With SevenNet-l3i5 (machine-learned potential), we obtain for InN (P-6m2, hexagonal) an average volume per atom of 13.7 Å³ per atom. As measured, InN (P63mc) has a volume of 15.39 Å³/atom (diffraction).
Calculations on ordered Ga2SiTe0.5Se0.5 (I-4, tetragonal) (under 2 GPa) with GGA-PBEsol yield a computed band gap of 0.62 eV.
Calculations on Zr4Al (I4/mmm, tetragonal) with LDA yield a DOS within ~0.2 eV of EF of 1.169 states/eV per atom.
With HSE, we obtain for CdZr3O (Cmcm, orthorhombic) a formation enthalpy of -1.17 eV/atom.
Calculations on Ca3NbFe2S9 (P-3m1, trigonal) with r²SCAN yield a net spin moment of 0.56 μB/atom.
Calculations on Sc2CuAgO4 (C2/m, monoclinic) (under 4.5 GPa) with GLLB-SC yield a computed band gap of 3.99 eV.
With rev-vdW-DF2, we obtain for In3GaN3Sb (P3m1, trigonal) (uniaxial [0001] strain of +1.5%) a DOS within ~0.2 eV of EF of 0.223 states/eV per atom, an energy relative to the unstrained structure of 0.530 meV/atom and a σ_uniaxial (tensile > 0) of 0.736 GPa.
With r2SCAN+rVV10, we obtain for Ti2ZrMoSe8 (C2/m, monoclinic) (biaxial ε∥ = +1.5%, (100) plane) an average volume per atom of 23.1 Å³ per atom.
Calculations on TiNiCo6 (I4/mmm, tetragonal) with N12 yield a DOS within ~0.4 eV of EF of 1.284 states/eV per atom, a spin polarisation in the vicinity of the Fermi level of -41.62 % and a largest atomic spin magnetic moment of 1.237 μB.
Calculations on Y4PdNi2Zn (R-3m, rhombohedral) with MACE-MPA-0 (machine-learned potential) (remark: without LO-TO splitting) yield a highest-frequency Γ mode without LO–TO splitting of 143 cm-1.
With HSE, we obtain for Y3ScGeBiS2 (Pm, monoclinic) a DOS within ~0.2 eV of EF of 0.245 states/eV per atom.
With r²SCAN, we obtain for Y2SiCrO8 (I-4, tetragonal) (under 6 GPa) an average volume per atom of 11.0 Å³ per atom.
With r2SCAN+D3(BJ), we obtain for ordered In0.75Al0.25P0.75As0.25 (Cm, monoclinic) (+2.4% (010) biaxial strain, out-of-plane dimension fixed) a conduction-band effective mass of 0.08 m₀.
With LMBJ, we obtain for GaAlSe3 (Cmc21, orthorhombic) a computed band gap of 2.48 eV.
Calculations on ordered Cs0.25K0.25Na0.5CdP (I4mm, tetragonal) with PET-OMAD-S (machine-learned potential) yield an incompressibility of 21 GPa.
With GGA-PBEsol, we obtain for AuIn (Pnma, orthorhombic) (uniaxial [100] strain of +1.2%) an average volume per atom of 20.8 Å³ per atom.
Calculations on ordered Si0.5Sn0.5 (Cm, monoclinic) with r²SCAN yield a minimum distance from Sn to its nearest neighbors of 2.526 Å and a longest Sn bond length in the first coordination shell of 2.820 Å.
Calculations on NbRh (Pmma, orthorhombic) with AM05 (remark: doubtful: it includes the strain energy of another functional's geometry) yield a formation enthalpy of -0.39 eV/atom.
With GGA-PBEsol, we obtain for ordered Hg0.2Cd0.8S (I-4, tetragonal) a conduction-band effective mass of 0.08 m₀.
With optB88-vdW, we obtain for AuGe4 (Ccce) (-1.2% biaxial strain in the (010) plane) a computed band gap of 0.00 eV.
With GGA-PBEsol, we obtain for SrLaZnNbO6 (P1, triclinic) an average volume per atom of 12.6 Å³ per atom.
With GGA-PBEsol, we obtain for PuRh2Si2 (I4/mmm, tetragonal) (remark: not the ground state) a DOS within ~0.2 eV of EF of 1.619 states/eV per atom, a spin polarisation in the vicinity of the Fermi level of 73.54 % and a largest atomic spin magnetic moment of 5.004 μB.
Calculations on NiAs-type NbS (P63/mmc) (-1.5% uniaxial strain along [1-100]) with HSE12 yield an average volume per atom of 15.1 Å³ per atom. When unstrained NbS (P63/mmc) is measured, the volume is 15.42 Å³/atom (diffraction).
Calculations on SrRuO3 (I4/mcm, tetragonal) (biaxial ε∥ = +1.2%, (100) plane) with GGA-PBEsol yield an average volume per atom of 12.1 Å³ per atom. As measured, unstrained SrRuO3 (Pnma) has a volume of 12.08 Å³/atom (diffraction).